First-principles data

We ran DFT (r2SCAN) on Ra2MgReO6 (Fm-3m) and found that its site magnetic moment (max.) is 0.48 μB, its net magnetization is 0.08 T, its magnitude of the spin polarization at the Fermi level is 100 % and its FM stabilisation energy against the most favourable competing order is 15 meV per magnetic atom. We ran hybrid DFT (HSE06) on TeO3 (Pnma, no. 62) and found that its calculated direct band gap is 2.88 eV. When YOBr (I4/mmm, no. 139) is calculated with r2SCAN+D3, the volumetric mass density is 4.46 g/cm³ and the energy above the convex hull of competing phases is 23 meV/atom. We ran r2SCAN+rVV10 on (ClO2F)2(Cl2)(ClF3)2 (P-1, no. 2) and found that its V/N is 17.5 Å3/atom. We ran DFT (r2SCAN) on BaSrF4 (P4/mmm, no. 123) and found that its modulus of elasticity in shear is 30 GPa and its modulus of elasticity in tension is 78 GPa. When (SCl2)(POCl3) (P21/m, no. 11) is calculated with r2SCAN+D4, the V/N is 26.5 Å3/atom. We ran hybrid DFT (HSE06) on KAg2PS4 (I-42m, no. 121) and found that its calculated energy gap is 2.39 eV. In experiments on it, the band gap is 2.92 eV (powder, optical absorption edge). We ran a learned potential, in random cells that it relaxed and DFT didn't on CuZn2GaTe4 (I-42m, no. 121) (pair: Cu Zn) and found that its MLIP ordering energy is 16 meV/atom. We ran DFT (r2SCAN) on LiBeBO3 (P-1) and found that its calculated energy gap is 6.98 eV. We ran r2SCAN+U on Fe3VO6 (Ima2, no. 46) and found that its V/N is 11.0 Å3/atom. When LaNdFe2O6 (Pmc21, no. 26) is calculated with r2SCAN+U, the E_form is -2.83 eV/atom. When half-Heusler LuPtBi (F-43m) is calculated with r2SCAN+D4, the magnetization M is 0.00 μ_B/atom.